SevenNet-0 (machine-learned potential) run on Pb2FeNbO6 (P4/mmm), -2% uniaxial strain along [001] (remark: not the ground state) finished: average volume per atom = 13.2 Å³ per atom
DFT (PBEsol) run on TaAsO (C2/m) finished: average distance from the As site to its first coordination shell = 2.624 angstrom
DFT (PBE) run on Ni4PdCo5 (P3m1, no. 156) finished: net magnetization = 1.14 Bohr magnetons per atom
HSE06@PBE run on CuAu-ordered GaP0.5As0.5, +0.8% biaxial strain parallel to (001) finished: calculated lowest direct band-gap energy E_dir = 1.467 eV [lab value: GaP0.5As0.5 (alloy, F-43m): smallest direct gap = 2.04 eV (polycrystal, 1e+17 carriers per cm³, 300 K, electroreflectance)]
DFT (PBE) run on MoTaC2 (P-3m1, no. 164), using the TaNbC2 cell parameters finished: average DOS within approximately ±0.2 eV of the Fermi level = 0.620 states/eV per atom, ⟨vF⟩ = 3.338 10⁵ m/s, free-carrier plasma energy averaged over all directions = 4.415 eV, ab-plane unscreened plasma frequency = 4.001 eV, free-carrier plasma energy in the c direction = 5.143 eV, (ρλ)_avg over directions = 10.37 10⁻¹⁶ Ω m²
DFT-LDA run on wurtzite MgTe (P63mc, no. 186), -1% biaxial strain parallel to (0001) finished: E_strained − E_unstrained = 1.365 meV per atom, average in-plane normal stress (+ tensile, − compressive) = -0.652 GPa
r2SCAN meta-GGA run on LiInRbKCl6 (F-43m, no. 216) finished: average volume per atom = 25.8 Å³ per atom
PET-MAD-S 1.6 (machine-learned potential) run on PbTlPt5 (P4/mmm, no. 123) finished: average volume per atom = 18.5 Å³ per atom
DFT (PBEsol) run on ZnPbSe2 (R-3m, no. 166), under biaxial strain of -3.6% in the (0001) plane, other dimensions fixed (remark: without LO-TO splitting) finished: highest phonon wavenumber at q = 0 (without LO–TO splitting) = 180 cm⁻¹
AM05 run on ScBiSeTe2, two-dimensional structure, uniaxial Δa/a0 = +1.2%, with a the shortest lattice vector finished: CBM depth below vacuum = 4.67 eV
DFT (PBE) run on Mg3La3TlGa2 (P-6) finished: average volume per atom = 26.9 Å³ per atom
DFT-LDA run on Al3P2N (Cmc21) (remark: doubtful: it includes the strain energy of another functional's geometry) finished: E_f = -0.88 eV atom⁻¹
DFT (PBE) run on Cu2CaSi2 (I4/mmm, no. 139), at 6 gigapascals finished: calculated energy band gap = 0.00 eV
r2SCAN meta-GGA run on Ru finished: elastic stiffness coefficient c13 = 188.3 GPa, elastic stiffness coefficient c33 = 700.1 GPa, elastic stiffness coefficient c44 = 201.0 GPa, Poisson's ratio (Hill) = 0.242, longitudinal wave velocity of the polycrystalline aggregate = 7.095 km/s, vt (polycrystal) = 4.140 km/s [lab value: C13 = 168 GPa (hcp, 300 K), C33 = 640.5 GPa (hexagonal, single crystal, 293 K, ultrasonic), C44 = 180.6 GPa (hexagonal, single crystal, 298 K), Poisson's ratio = 0.25 (hcp), longitudinal speed of sound = 6530 m/s, or 6.53 km/s (hcp, 293 K), transverse speed of sound = 3.74 km/s (hcp)]
DFT (PBEsol) run on ordered TiSi0.625Ge0.375 (Pm, no. 6), +1% biaxial strain parallel to (001) finished: distance from Si to its farthest first-shell neighbor = 3.067 angstrom, relative change in the (001) interplanar spacing = -1.466 %
SevenNet-0 (machine-learned potential) run on AlGaZr4C2 (P-6m2, no. 187) finished: G_VRH = 43.50 GPa, Young's modulus (Voigt–Reuss–Hill average) = 116.4 GPa, elastic stiffness coefficient c11 = 168.9 GPa, elastic stiffness coefficient c12 = 79.92 GPa, elastic stiffness coefficient c13 = 99.85 GPa, elastic stiffness coefficient c33 = 185.2 GPa
DFT (PBEsol) run on GaInSc3N5 (Cm, no. 8) finished: shortest Sc–neighbor distance in the first coordination shell = 2.177 angstrom, distance from Sc to its farthest first-shell neighbor = 2.276 angstrom
PW91 run on GeGa2Te4 (I-4m2, no. 119) finished: average DOS within approximately ±0.2 eV of the Fermi level = 0.534 states/eV per atom
PBE+D3(BJ) run on In4TeSe2S (P3m1) finished: lattice constant a = 4.061 angstrom, cell parameter along the c axis = 16.59 angstrom, crystallographic density Dx = 5.445 g cm⁻³, average nearest-neighbor distance = 2.674 angstrom
PBE+D4+SOC run on trigonal Te finished: calculated energy band gap = 0.00 eV [lab value: band gap = 0.34 eV (300 K)]
vdW-DF-cx run on ordered Sc0.5Al0.5N (R-3m, no. 166) finished: lowest optical phonon frequency at Γ (imaginary shown as negative) = 223.4 cm⁻¹
DFT (PBEsol) run on Co7Ti4Ge3Si3 (R3m, no. 160), -1% biaxial strain parallel to (0001) (remark: doubtful: the average over energy may be far from the value at the Fermi level itself, and can even change the other way) finished: average DOS within approximately ±0.4 eV of the Fermi level = 0.738 states/eV per atom
DFT-LDA run on chalcopyrite AlAgTe2, uniaxial strain ε = +1.5% along [100] finished: lowest optical phonon frequency at Γ (imaginary shown as negative) = 34.24 cm⁻¹
DFT (PBEsol) run on Zn3SeTe2 (I-4m2) finished: hole effective mass (harmonic mean over directions) = 0.185 m_e
DFT (PBEsol) run on Sb4S3SeTe2, two-dimensional structure, +2.4% in-plane uniaxial strain perpendicular to the shortest lattice vector, other dimensions fixed finished: calculated energy band gap = 0.50 eV
HSE06@PBE run on CdGeI4 (Pm, no. 6) finished: calculated energy band gap = 2.57 eV
PET-MAD-S 1.6 (machine-learned potential) run on LiZnPTe4 (I-4) (remark: without LO-TO splitting) finished: highest phonon wavenumber at q = 0 (without LO–TO splitting) = 348 cm⁻¹
SCAN run on Al2RuBiO6 (R3, no. 146) (remark: doubtful: it includes the strain energy of another functional's geometry) finished: E_f = -2.09 eV atom⁻¹
r2SCAN meta-GGA run on TaNb2C3 (I4/mmm) finished: crystallographic density Dx = 9.935 g cm⁻³, average nearest-neighbor distance = 2.223 angstrom, lattice constant a = 3.164 angstrom, cell parameter along the c axis = 13.45 angstrom, average of the 6 shortest interatomic distances from the C site = 2.239 angstrom
rev-vdW-DF2 run on α-Bi2SeO5, -1.5% biaxial strain parallel to (100) finished: average volume per atom = 15.8 Å³ per atom [lab value: unstrained Bi2SeO5 (Aem2): volume = 15.91 Å³/atom (293 K, diffraction)]
r²SCAN+rVV10 run on MnMgO2 (C2/m, no. 12) finished: net magnetization = 0.00 Bohr magnetons per atom
HSE06@PBE run on Cd3STe2 (Cm, no. 8), +2.4% biaxial strain parallel to (001) finished: calculated energy band gap = 0.81 eV